First-principles data

r2SCAN+rVV10 predicts that the LaCoC2 (010) surface (Cc) (13.5 Å film) (remark: doubtful: the gap is so narrow that the bands may be crossed or inverted) has a theoretical electronic band gap of 0.06 eV.
MACE-MPA-0 (machine-learned potential) gives a neutral Te vacancy (next to 3 Bi and 3 Sb) in BiSb2Te3 (P-3m1) (48-atom cell, from the pure elements) (remark: doubtful: it includes the strain energy of another functional's geometry) a defect formation energy of 1.53 eV.
hybrid DFT (HSE06) gives Te on the B site (site 1 of 2) in Ga2AlB2As5 (Cm) (1 in 12) (remark: doubtful: it includes the strain energy of another functional's geometry) a substitution energy E_sub of 2.55 eV.
DFT (LDA) gives the Ca9In4 (101) surface (I4/m) (14.7 Å film) a density of states within about 0.2 eV of the Fermi energy of 0.784 states/eV per atom.
optB86b-vdW predicts that V2NbGa2 (P4/mbm) has a density of states within about 0.4 eV of the Fermi energy of 0.624 states/eV per atom.
DFT-PBEsol gives InGa5As3Sb3 (Cm) a theoretical HOMO-LUMO gap of 0.000 eV.
DFT (r2SCAN) predicts that the V4Cr2Mn3 (10-10) surface (P-3m1) (13.9 Å film) has a surface formation energy of 3.60 J m⁻².
HISS predicts that the GdLuO3 (001) surface (Pnma) (8.4 Å film) has a net spin moment of 1.40 μB per atom.
DFT (r2SCAN) predicts that Ge on the Sn site in Cu3Au-type Pt3Sn (1 in 8) has a substitution energy E_sub of 0.83 eV.
HISS predicts that a 2D sheet of WTe2 (P-6m2) (1 layer) has an E_vac − E_CBM of 3.54 eV.
vdW-DF3-opt1 predicts that ordered Mg0.4Cd0.6S (R3m) has a theoretical largest spacing between adjacent energy levels near the Fermi level of 1.547 eV and a theoretical HOMO-LUMO gap of 1.547 eV.
DFT-PBEsol predicts that Pb substituting for V in A15 V3Pt (Pm-3n) (1 in 24) has a density of states within about 0.4 eV of the Fermi energy of 1.147 states/eV per atom.
PET-OMat-S+D3(BJ) (machine-learned potential) gives Ga2Te2Se (Cc) a B0 of 29 GPa. In the lab, Ga2Te2Se (defect zincblende, periodic 2D vacancy structures, F-43m) shows a bulk modulus of 45 GPa (powder, 300 K, high-pressure X-ray diffraction in diamond anvil cell).
DFT (r2SCAN) predicts that the 15R-ZnS (11-20) surface (7.6 Å film) has a mean distance to the closest neighbouring atom of 2.270 angstrom, a height difference between the highest and lowest nuclei in the film of 6.048 angstrom and a closest atom–atom distance of 2.243 angstrom.
rev-vdW-DF2 gives ScIrSn (P4/nmm) a density of states within about 0.4 eV of the Fermi energy of 0.385 states/eV per atom.
DFT-PBEsol gives FeCo2Ga4 (I4/mmm) (remark: doubtful: two programs disagree under PBEsol) a density of states within about 0.4 eV of the Fermi energy of 0.520 states/eV per atom.